DFT results

With EAM (force field), we obtain for Pt2Cu3Ag2 (R3m) (remark: without LO-TO splitting) a highest Γ-point phonon frequency of 236 cm-1.
Calculations on melilite-type Sr<sub>2</sub>MnGe<sub>2</sub>OS<sub>6</sub> (FM state) with AM05 yield a net magnetic moment μ of 0.42 μ_B/atom.
With evGW0@PBEsol, we obtain for MoTe2 (P-6m2) (at 2 GPa) a computed E<sub>g</sub> (direct) of 1.477 eV and a median of the energy distribution of optical transitions of 3.728 eV. When MoTe2 (P63/mmc) is measured, the smallest direct gap is 1.06 eV (roughly, as the A exciton's energy, at an unstated temperature, by spectroscopic ellipsometry, on exfoliated multilayer flakes).
With DFT (PBEsol), we obtain for ordered In<sub>0.75</sub>Ga<sub>0.25</sub>Sb (I-42m) a total energy with respect to the P-4m2-ordered phase of -4.246 meV/atom.
With r2SCAN+D3(BJ), we obtain for NbWMoSe6 (Cm) (-1% biaxial strain in the (010) plane) a unit-cell parameter a of 12.77 angstrom, a b-axis length of 3.374 angstrom, a length of lattice vector c of 9.966 angstrom, a theoretical density of 7.626 g/cc, an average nearest-neighbor distance ⟨d<sub>NN</sub>⟩ of 2.529 angstrom and a minimum first-shell coordination distance d<sub>min</sub> of Mo of 2.529 angstrom.
With HSE06 hybrid DFT, we obtain for Pb<sub>3</sub>Sn<sub>3</sub>Se<sub>4</sub>Te<sub>2</sub> (C2/m) (shear strain of +6.75% between the [010] and [001] directions) a computed energy gap of 0.00 eV.
Calculations on Rh4Au2Ni5 (P-1) (on the lattice of Co2Rh4Ni5) with HISS (remark: doubtful) yield a net magnetic moment μ of 0.78 μ_B/atom.
With r2SCAN+D3(BJ), we obtain for LiH<sub>3</sub>N<sub>3</sub>C<sub>3</sub>Se<sub>3</sub>Cl (R3m) a volume of 17.6 Å3/atom.
With DFT (PBEsol), we obtain for FrAg3S2 (P-3m1) a lowest ω<sub>opt</sub>(Γ) (< 0 if imaginary) of 40.46 cm-1, an average high-frequency dielectric constant of 4.907, an orientationally averaged refractive index in the long-wavelength limit of 2.215 and a linear birefringence (e-ray index minus o-ray index) of -0.399.
With r2SCAN meta-GGA, we obtain for Ni<sub>2</sub>V<sub>2</sub>O<sub>7</sub> (nickel pyrovanadate) (C2/c) (remark: not the ground state) a volume of 13.0 Å3/atom. When Ni2V2O7 (P21/c) is measured, the volume is 11.33 Å³/atom (diffraction).
With DFT (PBEsol), we obtain for KNdO<sub>2</sub> (R-3m) a volume of 16.9 Å3/atom.
With PET-OMAD-S (machine-learned potential), we obtain for Li<sub>2</sub>MoO<sub>4</sub> (dilithium molybdate) (Fd-3m) a lowest ω<sub>opt</sub>(Γ) (< 0 if imaginary) of 183.2 cm-1.